Computed values

## Rb2SiSb2 in Ibam, No. 72, (010)-plane biaxial strain: -0.5%
DFT-r2SCAN results
V/N: 39.2 Å3/atom

## CdPbAsSb in I2_12_12_1, No. 24
DFT-HSE06 results
electronic DOS in a window of about ±0.2 eV centered on the Fermi energy: 0.031 states/eV per atom

## W2MoSi2 in P4/mbm
DFT-HSE06 results
V/N: 14.2 Å3/atom

## BiOI, 2D slab
HSE06@PBE results
computed bandgap: 2.30 eV

## Zn3SSeTe in Imm2, No. 44, uniaxial strain ε = -3% along [010]
DFT-PBEsol results
V/N: 22.7 Å3/atom

## 4H-Ge in P6_3/mmc, No. 194
GFN1-xTB (tight binding) results
V/N: 24.4 Å3/atom
experiment: Ge (Fd-3m): volume 22.64 Å³/atom (298 K, diffraction)

## Lu3CAs in Cmcm, No. 63
DFT-HSE06 results
electronic DOS in a window of about ±0.2 eV centered on the Fermi energy: 0.442 states/eV per atom

## C16H12O2Se9 in P-1, No. 2
HSE06+D3(BJ) results
computed bandgap: 1.94 eV

## AuBiTe in C2/c, No. 15
DFT-HSE06 results
average Bi-site bond length (4 nearest neighbors): 2.962 Å

## Ba2TcSe4 in I4/mmm, No. 139
DFT-PBEsol results
V/N: 27.0 Å3/atom

## PdAgB2F8 in P-3m1, No. 164
SevenNet-l3i5 (machine-learned potential) results
stiffness matrix element C11: 16.66 GPa
stiffness matrix element C12: 39.35 GPa
stiffness matrix element C13: 26.05 GPa
stiffness matrix element C33: 42.53 GPa
stiffness matrix element C44: -50.63 GPa

## scheelite-type KTcO4, (001)-plane biaxial strain: -1.6%
DFT-PBEsol results
relative change in the (001) interplanar spacing: 1.447 %

## WRh7 in Fm-3m
PET-OMat-S (machine-learned potential) results
remark: without LO-TO splitting
highest Γ-point phonon frequency: 236 cm-1

## ordered Cd0.2Hg0.6Mg0.2Te in R3m, No. 160, at a pressure of 1.5 GPa
DFT-PBEsol results
V/N: 33.1 Å3/atom

## Mg4GaSn5 in P4/mmm, No. 123
DFT-PBEsol results
V/N: 23.1 Å3/atom

## AlB5N3Sb3 in Amm2, No. 38
r2SCAN+rVV10 results
remark: doubtful
electronic DOS in a window of about ±0.4 eV centered on the Fermi energy: 0.226 states/eV per atom

## ordered CoGa0.75Al0.25 in R-3m, No. 166
MACE-MPA-0 (machine-learned potential) results
Voigt–Reuss–Hill shear modulus: 86.37 GPa
polycrystalline Young's modulus (Hill): 223.7 GPa
stiffness matrix element C11: 316.0 GPa
stiffness matrix element C12: 124.5 GPa
stiffness matrix element C13: 104.2 GPa
stiffness matrix element C33: 338.1 GPa

## Cs4Ag2PBi in Amm2, No. 38
MS0 results
computed minimum direct band gap: 1.329 eV

## Sr2Os4GeP3 in Amm2, No. 38, at a pressure of 9 GPa
DFT-r2SCAN results
electronic DOS in a window of about ±0.2 eV centered on the Fermi energy: 0.339 states/eV per atom

## ordered CdS0.5Se0.5 in Pmmn, No. 59
r2SCAN+D4 results
remark: doubtful: it includes the strain energy of another functional's geometry
total energy with respect to the I41/amd-ordered phase: -1.585 meV atom⁻¹

## RbMg4P3 in R-3m, No. 166
MACE-MPA-0 (machine-learned potential) results
E_form: -0.64 eV/atom

## SbNO in Cc, No. 9
DFT-PBEsol results
polycrystalline transverse sound velocity: 1.480 km s⁻¹
Debye temperature ΘD from the average sound velocity: 180.9 K

## 3C-SiC in F-43m, No. 216, +2% equibiaxial strain in (111), other strain components zero
GLLB-SC results
average electron effective mass: 0.31 mₑ
experiment: unstrained SiC (3C, F-43m): electron mass 0.32 m_e (conductivity)

## MoNi5 in P-62m, No. 189
MACE-MPA-0 (machine-learned potential) results
E_form: -0.05 eV/atom

## Ca3PBrCl2 in P4/mmm
DFT-HSE06 results
lattice parameter a: 5.810 Å
length of lattice vector c: 5.676 Å
theoretical density: 2.618 g/cm^3
avg. NN distance rNN: 2.848 Å

## MgZnInAl2 in I4mm, No. 107
r2SCAN+SOC results
V/N: 20.0 Å3/atom

## LaEuAg2Cu2Ge4 in C222
DFT-PBEsol results
total magnetic moment per atom: 0.68 μB per atom

## Mg2MnCdSeTe3 in Pm, No. 6, same cell size and shape as Mg2CdHgSeTe3
DFT-HSE06 results
average electron effective mass: 0.17 mₑ

## VCr2InB4 in Pmmm, No. 47
MS1 results
computed bandgap: 0.00 eV

## Am4AsP3 in Pm-3m
DFT (LDA) results
computed bandgap: 0.00 eV

## V2N in P4_2/mnm, No. 136
DFT-r2SCAN results
computed bandgap: 0.00 eV

## Tl2CaMn2Te4 in C2/m, No. 12
PET-OMat-S (machine-learned potential) results
Voigt–Reuss–Hill shear modulus: 9.35 GPa
polycrystalline Young's modulus (Hill): 24.03 GPa
isotropic Poisson ratio (VRH): 0.285
vL (polycrystal): 2.299 km s⁻¹
polycrystalline transverse sound velocity: 1.261 km s⁻¹
Debye temperature ΘD from the average sound velocity: 129.8 K